LiCuBrCl (R3m, no. 160) was studied in hybrid DFT (HSE06), where its calculated direct band gap equals 3.20 eV. Cs₂Na₄WO₆ (P3̄m1, no. 164) was studied in hybrid DFT (HSE06), where its calculated direct band gap equals 4.13 eV. Within r²SCAN+rVV10, indium oxide bromide (Pmmn, no. 59) is found to have a calculated direct band gap of 2.85 eV. NbReO₆ (R3, no. 146) was studied in hybrid DFT (HSE06), where its calculated direct band gap equals 3.07 eV. Li₂BaBr₄ (I4̄2m, no. 121) was studied in r²SCAN+rVV10, where its calculated direct band gap equals 4.49 eV. Within HSE06+D3, Rb₆OSe₂ (Fm3̄m, no. 225) is found to have a calculated direct band gap of 2.65 eV, a density ρ of 4.18 g/cm³ and an energy above the lowest-energy combination of other phases of 25 meV atom⁻¹. Within hybrid DFT (HSE06), Ba₂PdTiO₆ (Fm3̄m, no. 225) is found to have a calculated direct band gap of 2.18 eV, a density ρ of 6.92 g/cm³ and an energy above the lowest-energy combination of other phases of 49 meV atom⁻¹. Sr₂LaN₂Cl (P3̄m1, no. 164) was studied in hybrid DFT (HSE06), where its calculated direct band gap equals 2.02 eV. CsSiCl3 (R3m) was studied in hybrid DFT (HSE06), where its calculated direct band gap equals 3.27 eV. Within hybrid DFT (HSE06), cesium scandium double molybdate (P3̄m1, no. 164) is found to have a calculated direct band gap of 5.21 eV. Within DFT (r2SCAN), NKN (Cm, no. 8) is found to have a calculated direct band gap of 2.58 eV. KIn(OH)4 (C2) was studied in hybrid DFT (HSE06), where its calculated direct band gap equals 5.23 eV. Within DFT (r2SCAN), BaSmCo2O5 (Pmmm) (remark: 4f levels left out) is found to have a calculated direct band gap of 0.35 eV. Within hybrid DFT (HSE06), perovskite SmRhO₃ (remark: 4f levels left out) is found to have a calculated direct band gap of 2.40 eV. NaAlH4 (I41/a) was studied in hybrid DFT (HSE06), where its calculated direct band gap equals 5.97 eV. When SbSiTe3 (R-3) is measured, the band gap is 0.6 eV (powder, optical absorption edge). Within r²SCAN+D4, SbSiTe3 (R-3) is found to have a calculated direct band gap of 0.79 eV. Within hybrid DFT (HSE06), Cs₄NaBiSe (R3m, no. 160) is found to have a calculated direct band gap of 0.53 eV, a density ρ of 3.56 g/cm³ and an energy above the lowest-energy combination of other phases of 82 meV atom⁻¹. When CuGaTe2 (I-42d) is measured, the band gap is 1.24 eV (at about 300 K). copper gallium ditelluride (C222, no. 21) was studied in hybrid DFT (HSE06), where its calculated direct band gap equals 1.15 eV. Within hybrid DFT (HSE06), Cr₂GeSe₄ (C2/m, no. 12) is found to have a calculated direct band gap of 0.72 eV. calcium tellurite (P2₁/c, no. 14) was studied in r²SCAN+rVV10, where its calculated direct band gap equals 3.30 eV. Na₂TlAgF₆ (R3, no. 146) was studied in hybrid DFT (HSE06), where its calculated direct band gap equals 2.72 eV. OsBeGe (P3212) was studied in DFT (r2SCAN), where its calculated direct band gap equals 0.52 eV. IrSbSe (Pmn2₁, no. 31) was studied in hybrid DFT (HSE06), where its calculated direct band gap equals 1.53 eV. NaAgSc₂O₄ (P3̄m1, no. 164) was studied in hybrid DFT (HSE06), where its calculated direct band gap equals 4.45 eV.